1. Al5GaN4As2 (P31m): PBE (remark: doubtful: it includes the strain energy of another functional's geometry) formation enthalpy -0.61 eV atom⁻¹
2. AlGa3B4N4P4 (P-6m2), +3% biaxial strain in the (0001) plane, other dimensions held: HSE06@PBE (remark: doubtful: the k-points may have missed a band edge, or a crossing of bands) calculated direct band gap 0.915 eV
3. α-Ga4GeO8 (C2/m, #12), +6.75% shear deformation between [010] and [001]: GLLB-SC calculated electronic band gap 4.56 eV
4. VTaO4 (Cmmm), +1% biaxial strain in the (100) plane: r2SCAN net magnetic moment μ 0.33 μB per atom
5. SrPbTi2O6 (strontium lead titanium oxide) (Fm-3m, #225): SevenNet-l3i5 (machine-learned potential) (remark: without LO-TO splitting) highest-frequency Γ mode without LO–TO splitting 790 cm⁻¹
6. Ta3VO10 (tantalum vanadium oxide) (Pm, #6): LAK directional harmonic mean hole mass ⟨1/mh*⟩⁻¹ 2.371 m_0
7. NiAs-type platinum monobismuthide: r2SCAN average volume per atom 23.1 Å³/atom; vs observed: volume 22.13 Å³/atom (diffraction)
8. TiTaC2 (titanium tantalum carbide) (Fd-3m, #227): PBE electronic DOS in a window of about ±0.4 eV centered on the Fermi energy 0.291 states/eV per atom
9. CdZn6O7 (R3m), on the lattice of MgZn6O7: rev-vdW-DF2 calculated electronic band gap 0.20 eV
10. Co6ZrVGe5 (cobalt zirconium vanadium germanide) (P-6m2, #187): rev-vdW-DF2 (remark: doubtful: it includes the strain energy of another functional's geometry) formation enthalpy -0.31 eV atom⁻¹
11. MoSSe, sheet, uniaxially strained in-plane by +1.6%, normal to a shortest lattice vector: MS2 calculated electronic band gap 1.67 eV
12. Sr3SnZr2O9 (strontium tin zirconium oxide) (Cmmm, #65), pressurized to 12 GPa: r2SCAN me* 0.83 m_0
13. Ag-Cu-Sn compound Ag3Cu3Sn2 (Pmm2, #25), under biaxial strain of -1% in the (001) plane: PBEsol cell parameter a 4.441 Å, lattice parameter b 5.746 Å, length of lattice vector c 5.033 Å, mass density 9.720 g/cc, mean NN distance 2.725 Å, shortest bond length from Ag to its first coordination sphere 2.719 Å
14. ordered Na1.5Li0.5O (Pn-3m, #224): PBEsol average volume per atom 12.8 Å³/atom
15. Si7C (P-43m, #215), under biaxial strain of +1.6% in the (111) plane: PBEsol cell parameter a 5.205 Å, mass density 2.458 g/cc, mean NN distance 2.133 Å, shortest bond length from Si to its first coordination sphere 2.004 Å, maximum first-shell Si–neighbour separation r_max 2.350 Å, lattice strain perpendicular to the (111) planes -0.743 %
16. HfWO5 (hafnium tungsten oxide) (C2, #5), under biaxial strain of +1.2% in the (100) plane: r2SCAN average volume per atom 12.4 Å³/atom
17. ordered CoGe0.25Si0.75 (P2_1, #4), [010] axis strained uniaxially by +1.2%: r2SCAN maximum first-shell Co–neighbour separation r_max 2.428 Å, mean lateral strain ε_lat -0.422 %
18. HfVS4 (hafnium vanadium sulfide) (P-6m2, #187): PBE+D3(BJ) net magnetic moment μ 0.13 μB per atom
19. CdZn5S6 (cadmium zinc sulfide) (P3m1, #156), pressurized to 1.5 GPa: r2SCAN cell parameter a 3.828 Å, length of lattice vector c 18.97 Å, mass density 4.355 g/cc, mean NN distance 2.330 Å, shortest bond length from S to its first coordination sphere 2.306 Å, maximum first-shell S–neighbour separation r_max 2.511 Å
20. Ca2SbTaO6 (I4/m): HSE03 calculated direct band gap 2.440 eV
21. TiRuO3 (titanium ruthenium oxide) (R3c, #161), pressurized to 2.5 GPa: r2SCAN average volume per atom 10.2 Å³/atom
22. NaLiTa2O6 (sodium lithium tantalum oxide) (R32, #155), [1-100] axis strained uniaxially by +4.5%: HSE06@PBE calculated direct band gap 4.626 eV
23. Fe3Co4Ni2Ge3 (P-3m1), on the lattice of Fe3Co4Ni2Si3: PBE electronic DOS in a window of about ±0.4 eV centered on the Fermi energy 0.896 states/eV per atom, spin polarization near EF -49.78 %, maximum local spin moment 2.748 μ_B
24. WS3 (P4/ncc): r2SCAN+rVV10 (remark: doubtful: it includes the strain energy of another functional's geometry) formation enthalpy -0.42 eV atom⁻¹
25. Co3NiSi8 (cobalt nickel silicide) (Cmmm, #65): r2SCAN electronic DOS in a window of about ±0.4 eV centered on the Fermi energy 0.254 states/eV per atom
26. Ni (Fm-3m): r2SCAN bulk modulus 216 GPa; vs observed: bulk modulus 183 GPa (isothermal)
27. SrTiO3 (strontium titanium oxide) (Amm2, #38), uniaxial [001] strain of +3%, laterally clamped: r2SCAN energy difference ΔE with respect to the unstrained lattice 8.010 meV per atom, uniaxial tensile stress (negative in compression) 7.044 GPa
28. Ga6AlInP8 (gallium aluminum indium phosphide) (Pm, #6), [010] axis strained uniaxially by +1.6%: PBE me* 0.12 m_0
29. Hf-Zr-Au-Ag compound HfZr5Au2Ag (Fmm2, #42): r2SCAN cell parameter a 4.630 Å, lattice parameter b 13.86 Å, length of lattice vector c 11.79 Å, mass density 9.975 g/cc, mean NN distance 2.961 Å, shortest bond length from Ag to its first coordination sphere 2.962 Å
30. YAuO3 (yttrium gold oxide) (R32, #155): MACE-MPA-0 (machine-learned potential) average volume per atom 14.4 Å³/atom
31. RbLaZr2O6 (rubidium lanthanum zirconium oxide) (Amm2, #38): PBE calculated electronic band gap 3.19 eV
32. TlCu7O4 (thallium copper oxide) (P2/m, #10): r2SCAN+rVV10 (remark: doubtful) directional harmonic mean hole mass ⟨1/mh*⟩⁻¹ 1.238 m_0